Computed values

With DFT-r2SCAN, we obtain for rhombohedral indium gallium antimonide InGa6Sb7 (#146) a mean electron mass of 0.02 m_e.
With rVV10, we obtain for monoclinic C8H2Br4O4 (#12) a volume of 15.7 Å³/atom. In experiments on C8H2Br4O4 (C2/m), the volume is 16.09 Å³/atom (293 K, diffraction).
Calculations on hexagonal cesium europium telluride CsEuTe2 (#194) (ε_[0001] = -2.4%, uniaxial) with DFT-r2SCAN yield a net moment of 1.50 μB/atom.
With DFT-PBEsol, we obtain for trigonal CaB2O3F2 (#157) (remark: without LO-TO splitting) a top optical phonon of 1062 cm-1.